Simulation summary

CdCl₂ [R-3m] / PBE+D3(BJ) / lattice parameter a: 3.848 Å / unit-cell edge length c: 17.44 Å / crystal density: 4.082 g/cm^3 / mean NN distance: 2.648 Å / shortest Cd–neighbor distance in the first coordination shell: 2.648 Å / longest Cd bond length in the first coordination shell: 2.648 Å; vs measured: a = 3.854, c = 17.46 Å (hexagonal), density = 4.05 g/cm³ (hexagonal)
wurtzite CdSe, 1 GPa / Stillinger-Weber (force field) / V/N: 27.2 Å3/atom; vs measured: CdSe (P63mc) at ambient pressure: volume = 28.05 Å³/atom (diffraction)